{"formula": "Ba₃O₉PdSn₂", "sg": "P3̄m1, No. 164", "case": "119Sn Mössbauer spectrum", "xc": "DFT (r2SCAN)", "Sn isomer shift relative to CaSnO₃ or SnO₂ [mm/s]": 0.06, "Mössbauer quadrupole splitting of tin [mm/s]": -0.01, "principal EFG component Vzz at the Sn site [×10²¹ V/m²]": 0.107, "EFG asymmetry parameter η at the Sn site": 0.00}
{"formula": "Ge₂IrNiSr", "sg": "I4̄m2, No. 119", "xc": "DFT (r2SCAN)", "computed E_gap with SO coupling [eV]": 0.00}
{"formula": "Ti6MoIn5", "sg": "C2/m", "xc": "DFT (r2SCAN)", "maximum ρλ over the transport axes [×10⁻¹⁶ Ω m²]": 47.3}
{"formula": "Sr4FeNbO8", "sg": "Cmmm", "xc": "r2SCAN+U", "m*h,a [m₀]": 6.0, "effective hole mass along the crystallographic c axis [m₀]": 14, "hole mass along the b-axis [m₀]": 22}
{"formula": "NaLaCdBr6", "sg": "P-31c", "xc": "r2SCAN+rVV10", "effective mass of conduction electrons within the a–b plane [m₀]": 0.74, "electron m* (∥ c) [m₀]": 1.6}
{"formula": "CsO₆Se₂Tl₃", "sg": "P3̄, No. 147", "xc": "hybrid DFT (HSE06)", "computed band gap [eV]": 3.85}
{"formula": "NiSeSn", "sg": "P2₁3, No. 198", "xc": "DFT (r2SCAN)", "elastic tensor component C11 [GPa]": 186, "elastic tensor component C12 [GPa]": 54.1, "elastic tensor component C44 [GPa]": 48.2}
{"formula": "In₅Pd₁₁", "sg": "P2/m, No. 10", "xc": "DFT (r2SCAN)", "ΔEf [eV per atom]": -0.54}
{"formula": "lanthanum magnesium titanate", "sg": "R3̄, No. 148", "xc": "DFT (r2SCAN)", "electron effective mass m* [m₀]": 3.00}
{"formula": "TiPt2Al4", "sg": "R-3m", "xc": "DFT (r2SCAN)", "DOS at the Fermi level (SOC included) [per eV per atom]": 0.45, "atomization energy per atom with SOC [eV per atom]": 5.12}
{"formula": "AgInLa₂Se₅", "sg": "Pnma, No. 62", "xc": "r2SCAN+rVV10", "VB1–VB2 splitting [eV]": 0.00}
{"formula": "Ba₃CaNp₂O₉", "sg": "C2/m, No. 12", "xc": "DFT (r2SCAN)", "ΔEf [eV per atom]": -3.31}
{"formula": "Mg3HfPt12", "sg": "P4/mmm", "xc": "DFT (r2SCAN)", "rigidity modulus [GPa]": 93.6, "Young modulus [GPa]": 245, "Poisson's coefficient ν": 0.31, "ρ [g cm⁻³]": 17.5, "bulk modulus B [GPa]": 216, "universal elastic anisotropy (AU)": 0.40}
{"formula": "Ba₄Bi₈Ga", "sg": "Pmm2, No. 25", "xc": "r2SCAN+rVV10", "ρ [g cm⁻³]": 8.22}
{"formula": "Sr2FeGa3", "sg": "P63/mmc", "xc": "DFT (r2SCAN)", "volume-specific absorption cross-section σ_abs/V of a small sphere in H₂O (400–700 nm) [μm²/μm³]": 21, "volume-specific absorption cross-section σ_abs/V of a small sphere in H₂O (700–1350 nm) [μm²/μm³]": 4.3}
{"formula": "F₆PdRb₂", "sg": "Fm3̄m, No. 225", "xc": "DFT (r2SCAN)", "atomic volume [Å³ per atom]": 17.3, "experiment": "volume = 17.48 Å³/atom (diffraction)"}